DFT results

At the r2SCAN level, CrSO$_6$ (space group P4/mmm) shows a volume of 11 Å³ per atom. According to SevenNet-l3i5 (machine-learned potential), PdCu$_6$Ge (space group P-6m2) has a volume of 13 Å³ per atom. Experiment gives NdVO3 (Pm-3m) a volume of 11.77 Å³/atom (diffraction). At the PBEsol level, NdVO3 (space group Pm-3m) shows a volume of 11 Å³ per atom. According to PET-OMAD-S (machine-learned potential), Pb2AlTaO6 (space group Fm-3m) has a volume of 12 Å³ per atom. When As2S3 (P21/c) is measured, the volume is 23.38 Å³/atom (diffraction). According to r2SCAN+D3(BJ), orpiment (As$_2$S$_3$) has a volume of 24 Å³ per atom. According to r2SCAN, SnSi$_2$O$_4$ (space group Pmc2$_1$) has a volume of 11 Å³ per atom. In the lab, VPt3 (I4/mmm) shows a volume of 14.58 Å³/atom (diffraction). At the PBEsol level, D022 VPt3 (space group I4/mmm) (spins ferromagnetic) shows a volume of 14 Å³ per atom. According to PBEsol, V$_2$CuGa (space group Ama2) has a volume of 13 Å³ per atom. According to r2SCAN, NbMo$_3$CN$_3$ (space group P3m1) has a volume of 10 Å³ per atom. At the PBEsol level, Ir3Co4Ag (space group Cm) shows a volume of 13 Å³ per atom. At the rev-vdW-DF2 level, TiZr$_2$S$_5$Se (space group Cm) ((001)-plane biaxial strain: -1.5%) shows a volume of 21 Å³ per atom. At the PBEsol level, W$_3$Cr$_2$ (space group P4/mmm) shows a volume of 14 Å³ per atom. In experiments on unstrained HfO2 (P21/c), the volume is 11.53 Å³/atom (diffraction). At the HSE06 level, HfO$_2$ (space group Pbcn) (ε_[001] = +0.75%, uniaxial) shows a volume of 12 Å³ per atom. At the WC level, Cs$_2$LiMnI$_6$ (space group P-3m1) shows a volume of 36 Å³ per atom. According to PBEsol, CsZnCdBO$_3$Cl$_2$ (space group R3) (1 GPa) has a volume of 23 Å³ per atom. At the EAM (force field) level, Ta$_7$W (space group Cmmm) (ε_[100] = +1%, uniaxial) shows a volume of 18 Å³ per atom. At the PBEsol level, Ca3Ga4Si2 (space group C2/m) (+1% uniaxial strain along [100]) shows a volume of 21 Å³ per atom. According to r2SCAN, Fe$_2$MnPd (space group Fm-3m) (10 GPa) (remark: doubtful) has a volume of 13 Å³ per atom. At the SevenNet-l3i5 (machine-learned potential) level, PbLa$_2$O$_4$ (space group Cmcm) shows a volume of 18 Å³ per atom. At the r2SCAN level, ZnSiBiSb (space group I2$_1$2$_1$2$_1$) shows a volume of 29 Å³ per atom. Experiment gives MgTiO3 (R-3) a volume of 10.25 Å³/atom (diffraction). At the PBEsol level, MgTiO3 (space group R-3c) shows a volume of 10 Å³ per atom. At the MACE-MPA-0 (machine-learned potential) level, ordered PtSi$_{0.25}$Ge$_{0.75}$ (space group Pm) ((100)-plane biaxial strain: -2%) shows a volume of 16 Å³ per atom. According to PBEsol, Ge$_2$MnReO$_6$ (space group Fm-3m) (remark: doubtful) has a volume of 11 Å³ per atom. According to PBEsol, ordered Sn$_{0.25}$Si$_{0.75}$S$_2$ (space group C2) has a volume of 23 Å³ per atom. At the r2SCAN level, W$_5$Ge$_3$ (space group I4/mcm) ((001)-plane biaxial strain: -1%) shows a volume of 15 Å³ per atom. According to r2SCAN, In$_5$B$_3$As$_5$Sb$_3$ (space group R3m) has a volume of 25 Å³ per atom. According to PBEsol, Au2CoSn (space group P4/mmm) has a volume of 17 Å³ per atom. According to BEEF-vdW, CaZrSeO$_6$ (space group P312) has a volume of 13 Å³ per atom. At the r2SCAN level, FrLi3S2 (space group P-3m1) shows a volume of 33 Å³ per atom. According to r2SCAN+rVV10, Cu$_4$Zn$_3$ (space group Immm) (5 GPa) has a volume of 12 Å³ per atom. According to r2SCAN+D3(BJ), CH$_3$F$_2$NOS (space group P-1) (2 GPa) has a volume of 10 Å³ per atom. Experimentally, YS (Fm-3m) has a volume of 20.65 Å³/atom (diffraction). At the rSCAN level, rock-salt YS (space group Fm-3m) shows a volume of 21 Å³ per atom.